First-principles data

monoclinic ordered Mo0.25W0.75S1.5Se0.5 (space group Cm, monoclinic) by r2SCAN (remark: doubtful) => mean electron effective mass 0.52 electron masses
monoclinic platinum palladium nickel germanide PtPd2NiGe4 (space group Pm, monoclinic), uniaxial strain ε = -0.5% along [100] by PBE => volume 16.0 Å³ per atom
hexagonal RePt9 intermetallic (space group P-6m2, hexagonal) by rSCAN => density of states within about 0.2 eV of the Fermi level 1.373 states/eV per atom
monoclinic Ba3MnSb2O9 (space group C2/c, monoclinic) by PBE+U => largest spin moment on one atom 4.590 μB [observed: ordered moment = 4.08 μB (for Mn, 2.3 K, powder neutron diffraction)]
PbTi2SnSe6 (space group P4/mmm) by LAK (remark: doubtful) => density of states within about 0.2 eV of the Fermi level 0.325 states/eV per atom
rhombohedral Mg2AsCl (space group R3m, rhombohedral), +1.5% (0001) biaxial strain by LAK => energy relative to the unstrained cell 3.430 meV/atom, mean in-plane stress, positive in tension 1.364 GPa
tetragonal barium lead titanium oxide Ba4PbTi5O15 (space group P4/mmm, tetragonal) by WC (remark: doubtful: it includes the strain energy of another functional's geometry) => formation energy -3.02 eV per atom
BaHF (space group F-43m) by PBEsol => Poisson's ratio (Hill average) 0.280, longitudinal speed of sound in a polycrystal 4.191 km/s, transverse speed of sound in a polycrystal 2.315 km/s, elastic Debye temperature 283.4 K